NaScBi2O6 [R3] by hybrid DFT (HSE06) -> theoretical direct gap E_g,dir 1.772 eV
BaZn2Ge2 [I4/mmm] by hybrid DFT (HSE06) -> theoretical band gap E_g 0.0 eV
tetragonal FeGa₃ [P4₂/mnm, #136] by DFT-PBEsol -> V/N 15 Å3/atom; vs experiment: volume = 16.07 Å³/atom (diffraction)
rhombohedral Zr₂PdAl₃ [R3̄m, #166] by EAM (force field) (remark: doubtful: it relaxed to a cell whose proportions differ from the given one's by over 8%; without LO-TO splitting) -> highest-frequency Γ mode without LO–TO splitting 388 cm^-1
orthorhombic NaSnBr₃ [Cmc2₁, #36] by GLLB-SC -> effective mass of electrons 0.66 m0
rhombohedral CdIn₄P₄S [R3m, #160] by PET-OMAD-S (machine-learned potential) -> V/N 25 Å3/atom
monoclinic ordered AgGaSe₀.₅S₀.₅Te [C2, #5], +1% biaxial strain in the (001) plane, other dimensions held by hybrid DFT (HSE06) -> average distance from each atom to its closest neighbor 2.497 Å, d_min(Se–first shell) 2.451 Å, largest Se–ligand distance in the first coordination shell 2.789 Å
YLa [P-3m1] by PET-OMAD-S (machine-learned potential) -> formation energy from the elements 0.0 eV per atom